DFT results

At the rev-vdW-DF2 level, ScBN2 in C2/m shows a ΔE$_{f}$ of -1.26 eV atom⁻¹.

According to PET-OMAD-S (machine-learned potential), Lu$_{3}$ZrS$_{4}$ in Pm$\bar{3}$m, no. 221 has a ΔE$_{f}$ of -1.72 eV atom⁻¹.

According to PET-OMat-S (machine-learned potential), Au$_{5}$Ni$_{3}$Sn$_{8}$ in P$\bar{3}$m1, no. 164 has a ΔE$_{f}$ of -0.22 eV atom⁻¹.

At the PW91 level, NaScZr2O6 in I-42m (remark: doubtful: it includes the strain energy of another functional's geometry) shows a ΔE$_{f}$ of -3.16 eV atom⁻¹.

According to PBEsol, SrHg2Si2 in Imm2 (remark: doubtful: it includes the strain energy of another functional's geometry) has a ΔE$_{f}$ of -0.19 eV atom⁻¹.

According to PBE+D3(BJ), AlBNP in P$\bar{6}$m2, no. 187 has a ΔE$_{f}$ of -0.42 eV atom⁻¹.

At the SevenNet-l3i5 (machine-learned potential) level, Mn$_{3}$Co in Cmmm, no. 65 shows a ΔE$_{f}$ of 0.02 eV atom⁻¹.

According to PBE, In2GaSb3 in Imm2 (remark: doubtful: it includes the strain energy of another functional's geometry) has a ΔE$_{f}$ of -0.12 eV atom⁻¹.

At the LDA level, CaMg$_{3}$O$_{8}$ in R$\bar{3}$, no. 148 shows a ΔE$_{f}$ of -2.12 eV atom⁻¹.

At the PBEsol level, HfSn3O8 in C222 shows a ΔE$_{f}$ of -2.18 eV atom⁻¹.

At the LDA level, ZrPtS$_{2}$Se$_{2}$ in P2/m, no. 10 shows a ΔE$_{f}$ of -0.95 eV atom⁻¹.

At the TPSS level, CuSe in Fm-3m (remark: doubtful: it includes the strain energy of another functional's geometry) shows a ΔE$_{f}$ of -0.03 eV atom⁻¹. When CuSe (P63/mmc) is measured, the formation enthalpy is -39.6 kJ/mol, or -0.205 eV per atom (at 298 K, by calorimetry).